1. ordered Ta0.5Nb0.5Se4 (space group P422): PET-MAD-S 1.6 (machine-learned potential) arithmetic mean of the Voigt and Reuss shear moduli 35.82 GPa, polycrystalline Young's modulus (Hill) 84.45 GPa, C11 116.5 GPa, C12 12.33 GPa, C13 6.14 GPa, C33 112.4 GPa
2. ZnSiO3 ilmenite: GGA-PBEsol arithmetic mean of the Voigt and Reuss shear moduli 67.69 GPa, polycrystalline Young's modulus (Hill) 182.9 GPa, C11 430.7 GPa, C12 163.1 GPa, C13 96.95 GPa
3. AlGa4NAs4 (space group R3m): GFN1-xTB (tight binding) arithmetic mean of the Voigt and Reuss shear moduli 27.85 GPa, polycrystalline Young's modulus (Hill) 72.97 GPa, C11 106.3 GPa, C12 49.34 GPa, C13 37.10 GPa, C33 116.2 GPa
4. YN (space group Fm-3m), at the lattice parameters of InN: PET-OMat-S (machine-learned potential) arithmetic mean of the Voigt and Reuss shear moduli 155.4 GPa, polycrystalline Young's modulus (Hill) 384.6 GPa, C11 521.0 GPa, C12 105.9 GPa, C44 127.9 GPa
5. MoHfNa2O6 (space group R3): PET-OMAD-S (machine-learned potential) arithmetic mean of the Voigt and Reuss shear moduli 61.71 GPa, polycrystalline Young's modulus (Hill) 158.7 GPa, C11 225.5 GPa, C12 75.14 GPa, C13 79.65 GPa, C33 195.4 GPa
6. InPS4 (space group I-4): GGA-PBEsol arithmetic mean of the Voigt and Reuss shear moduli 13.81 GPa, polycrystalline Young's modulus (Hill) 35.45 GPa, C11 44.12 GPa, C12 10.71 GPa, C13 25.03 GPa [measured: C11 43.68 GPa (Brillouin scattering), C12 8.9 GPa (Brillouin scattering), C13 23.8 GPa (Brillouin scattering)]
7. Cd2Mg2S3Se (space group Pmm2): PET-MAD-S 1.6+D3(BJ) (machine-learned potential) arithmetic mean of the Voigt and Reuss shear moduli 17.51 GPa, polycrystalline Young's modulus (Hill) 47.72 GPa, VRH Poisson's ratio 0.363, aggregate compressional wave velocity VP 4.621 km/s, polycrystalline shear wave velocity 2.144 km/s, Debye temperature from elastic wave velocities 247.7 K
8. AlSb (space group F-43m): PET-OMAD-S (machine-learned potential) arithmetic mean of the Voigt and Reuss shear moduli 29.41 GPa, polycrystalline Young's modulus (Hill) 73.14 GPa, C11 74.46 GPa, C12 34.09 GPa, C44 37.84 GPa, VRH Poisson's ratio 0.244 [measured: shear modulus 32.5 GPa (isotropic average), Young's modulus 79.4 GPa (zincblende, isotropic polycrystal average), C11 87.7 GPa, C12 44.29 GPa (sphalerite, 300 K, ultrasonic wave propagation), C44 41.55 GPa (sphalerite, 300 K, ultrasonic wave propagation), Poisson's ratio 0.33 (zincblende)]
9. Ir3Ga (space group Pm-3m): MACE-MPA-0 (machine-learned potential) arithmetic mean of the Voigt and Reuss shear moduli 108.1 GPa, polycrystalline Young's modulus (Hill) 288.9 GPa, C11 390.9 GPa, C12 246.7 GPa, C44 141.8 GPa, VRH Poisson's ratio 0.337
10. magnesiochromite (Cr2MgO4), at the lattice parameters of MgTi2O4: GGA-PBEsol arithmetic mean of the Voigt and Reuss shear moduli 74.41 GPa, polycrystalline Young's modulus (Hill) 193.0 GPa, C11 227.6 GPa, C12 123.9 GPa, C44 94.78 GPa, largest atomic spin magnetic moment 2.430 μB [measured: unstrained Cr2MgO4 (Fd-3m): ordered moment 2.63 μB (for Cr, 4.2 K)]
11. TaTe4 (space group P4/mcc): optB88-vdW arithmetic mean of the Voigt and Reuss shear moduli 23.03 GPa, polycrystalline Young's modulus (Hill) 57.07 GPa, C11 73.18 GPa, C12 18.14 GPa, C13 13.35 GPa, C33 93.06 GPa
12. Al7Ge2Si7 (space group P3m1): MACE-MPA-0 (machine-learned potential) arithmetic mean of the Voigt and Reuss shear moduli 12.42 GPa, polycrystalline Young's modulus (Hill) 34.75 GPa, C11 59.80 GPa, C12 45.63 GPa, C13 53.46 GPa, C33 132.9 GPa
13. ST12 C: Tersoff (force field) arithmetic mean of the Voigt and Reuss shear moduli 250.1 GPa, polycrystalline Young's modulus (Hill) 570.9 GPa, energy difference ΔE with respect to the R-3 phase 224.1 meV/atom, VRH Poisson's ratio 0.141, empirical Vickers hardness estimate 37.76 GPa, aggregate compressional wave velocity VP 13.14 km/s [measured: C (cubic, Fd-3m): longitudinal speed of sound 18.2 km/s; C (diamond, Fd-3m): shear modulus 535 GPa (Voigt-Reuss-Hill average), Young's modulus 1141 GPa (natural diamond), Poisson's ratio 0.07 (indenter), hardness 8000 kgf/mm², or 78.45 GPa]
14. Sn6In2CoAu (space group C2): PET-OMat-S (machine-learned potential) arithmetic mean of the Voigt and Reuss shear moduli 20.69 GPa, polycrystalline Young's modulus (Hill) 54.73 GPa, VRH Poisson's ratio 0.323, aggregate compressional wave velocity VP 3.110 km/s, polycrystalline shear wave velocity 1.592 km/s, Debye temperature from elastic wave velocities 183.2 K
15. InAg2Sc (space group Fm-3m): PET-OMat-S (machine-learned potential) arithmetic mean of the Voigt and Reuss shear moduli 25.86 GPa, polycrystalline Young's modulus (Hill) 70.15 GPa, C11 91.57 GPa, C12 76.34 GPa, C44 54.86 GPa, VRH Poisson's ratio 0.356
16. Zr3GeO8 (space group C2/m): rigid-ion Morse (force field) arithmetic mean of the Voigt and Reuss shear moduli 123.2 GPa, polycrystalline Young's modulus (Hill) 319.6 GPa, VRH Poisson's ratio 0.297, aggregate compressional wave velocity VP 8.798 km/s, polycrystalline shear wave velocity 4.727 km/s, Debye temperature from elastic wave velocities 688.2 K
17. Co (space group Fm-3m): CHGNet 0.3.0 (machine-learned potential) arithmetic mean of the Voigt and Reuss shear moduli 45.79 GPa, polycrystalline Young's modulus (Hill) 122.0 GPa, C11 146.1 GPa, C12 108.2 GPa, C44 81.48 GPa, VRH Poisson's ratio 0.332 [measured: Young's modulus 199.7 GPa (β (fcc), 298 K), C11 225 GPa (298 K), C12 160 GPa (298 K), C44 92 GPa (298 K), Poisson's ratio 0.337 (β (fcc), 298 K); Co (P63/mmc): shear modulus 78 GPa]
18. NbTiGe2Si2 (space group C2): PET-OMat-S (machine-learned potential) arithmetic mean of the Voigt and Reuss shear moduli 98.38 GPa, polycrystalline Young's modulus (Hill) 238.9 GPa, VRH Poisson's ratio 0.214, aggregate compressional wave velocity VP 6.630 km/s, polycrystalline shear wave velocity 4.000 km/s, Debye temperature from elastic wave velocities 529.2 K
19. ordered Cd0.5Zn0.5Al2O4 (space group F-43m): MACE-MPA-0 (machine-learned potential) arithmetic mean of the Voigt and Reuss shear moduli 75.27 GPa, polycrystalline Young's modulus (Hill) 197.5 GPa, C11 231.0 GPa, C12 146.6 GPa, C44 110.8 GPa, VRH Poisson's ratio 0.312
20. Ta2NbC3 (space group P-3m1): MACE-MPA-0 (machine-learned potential) arithmetic mean of the Voigt and Reuss shear moduli 204.0 GPa, polycrystalline Young's modulus (Hill) 516.2 GPa, C11 625.4 GPa, C12 218.4 GPa, C13 253.6 GPa, C33 597.9 GPa
21. alpha-Ti (space group P63/mmc): GFN1-xTB (tight binding) arithmetic mean of the Voigt and Reuss shear moduli 55.89 GPa, polycrystalline Young's modulus (Hill) 149.4 GPa, energy difference ΔE with respect to the P6/mmm phase -153.8 meV/atom, VRH Poisson's ratio 0.337, aggregate compressional wave velocity VP 7.230 km/s, polycrystalline shear wave velocity 3.587 km/s [measured: shear modulus 43.4 GPa (single crystal, Hill average of measured single-crystal constants), Young's modulus 116 GPa (hcp, 293 K), Poisson's ratio 0.32 (α hcp), longitudinal speed of sound 5.99 km/s (298 K), transverse speed of sound 3.12 km/s]
22. ordered HfGe0.5Si0.5O4 (space group I-4): MACE-MPA-0 (machine-learned potential) arithmetic mean of the Voigt and Reuss shear moduli 96.47 GPa, polycrystalline Young's modulus (Hill) 252.9 GPa, C11 411.2 GPa, C12 168.2 GPa, C13 140.2 GPa, C33 312.0 GPa
23. Al2CuRu (space group Amm2): PET-OMat-S (machine-learned potential) arithmetic mean of the Voigt and Reuss shear moduli 77.45 GPa, polycrystalline Young's modulus (Hill) 198.6 GPa
24. NbYO4 (space group P21/c): SevenNet-l3i5 (machine-learned potential) arithmetic mean of the Voigt and Reuss shear moduli 75.88 GPa, polycrystalline Young's modulus (Hill) 197.5 GPa, VRH Poisson's ratio 0.302, aggregate compressional wave velocity VP 7.312 km/s, polycrystalline shear wave velocity 3.897 km/s, Debye temperature from elastic wave velocities 542.8 K